Simulation summary

Li2SnO3 (lithium metastannate) (Cmc21, no. 36) by DFT-HSE06 → calculated band gap 3.76 eV
InLa2Te (Pmmm, no. 47) by DFT-PBEsol → calculated band gap 0.00 eV
Ti2BiScBa2O9 (Cmmm, no. 65) by optB88-vdW → calculated band gap 2.20 eV
MnCN2 (manganese(II) carbodiimide) (P-6m2, no. 187) by DFT-HSE06 → calculated band gap 2.65 eV; vs measured: MnCN2 (R-3m): band gap = 3.4 eV (powder, 295 K, N K-edge X-ray emission and absorption)
Sn7S2Se2Te3 (C2/m), +3% uniaxial strain along [100], other dimensions held by DFT-PBEsol → calculated band gap 0.00 eV
In2Rh4HfSi (P4/mmm, no. 123) by DFT-r2SCAN → calculated band gap 0.00 eV
K2NiF4-type dicalcium germanate, +1.5% [110] uniaxial strain by mBEEF → calculated band gap 3.78 eV
Ru4MoNb5 (P4/mmm, no. 123) by SCAN → calculated band gap 0.00 eV
alpha-oxygen (C2/m, no. 12), -1% [010] uniaxial strain by HSE06+D3 → calculated band gap 4.28 eV
YCr2Si2 (I4/mmm) by mBEEF → calculated band gap 0.00 eV
Ba2WO5 (Pnma), +1% biaxial strain in the (001) plane by DFT-r2SCAN → calculated band gap 3.19 eV; vs measured: unstrained Ba2WO5 (Pnma): band gap = 3.9 eV (powder, UV-vis diffuse reflectance)
SnSe (stannous selenide) (P63/mmc, no. 194) by TM → calculated band gap 0.00 eV; vs measured: SnSe (orthorhombic distorted rock salt): band gap = 0.9 eV (300 K, indirect)